{"compound": "Y₄AsP₂Se", "space_group": "P2/m", "method": "BEEF-vdW", "ΔE_f [eV atom⁻¹]": -1.72}
{"compound": "ScTiRu", "space_group": "P6̄2m", "method": "HSE06", "ΔE_f [eV atom⁻¹]": -0.47}
{"compound": "Ba₂AuAlO₄", "space_group": "P4/mmm", "method": "LDA", "remark": "doubtful: it includes the strain energy of another functional's geometry", "ΔE_f [eV atom⁻¹]": -2.57}
{"compound": "Mg₄Ag₃Ga", "space_group": "P4/mmm", "method": "r2SCAN+SOC", "ΔE_f [eV atom⁻¹]": -0.19}
{"compound": "In₂GaAlAs₄", "space_group": "R3m", "method": "HSE06", "ΔE_f [eV atom⁻¹]": -0.43}
{"compound": "K₂YO₆Br", "space_group": "Fm3̄m", "method": "PBEsol", "ΔE_f [eV atom⁻¹]": -1.38}
{"compound": "In₃AlAs₃Sb", "space_group": "Pm", "method": "HSE06", "ΔE_f [eV atom⁻¹]": -0.34}
{"compound": "Hf₂ZrS₂Te₂Se₂", "space_group": "C2/m", "method": "HSE06+D3(BJ)", "remark": "doubtful: it includes the strain energy of another functional's geometry", "ΔE_f [eV atom⁻¹]": -1.45}
{"compound": "HfSnSe₄", "space_group": "C2/m", "method": "PBEsol", "remark": "doubtful: it includes the strain energy of another functional's geometry", "ΔE_f [eV atom⁻¹]": -0.79}
{"compound": "Hf₂Rh", "space_group": "P3̄m1", "method": "optB88-vdW", "ΔE_f [eV atom⁻¹]": -0.44, "observed": "Hf2Rh (Fd-3m): formation enthalpy -201 kJ/mol, or -0.693 eV per atom (give or take 0.016)"}
{"compound": "Y₂SH₄", "space_group": "R3̄m", "method": "PBEsol", "ΔE_f [eV atom⁻¹]": -1.12}
{"compound": "CdAl₂S₄", "space_group": "P4̄2m", "method": "MS2", "ΔE_f [eV atom⁻¹]": -1.06}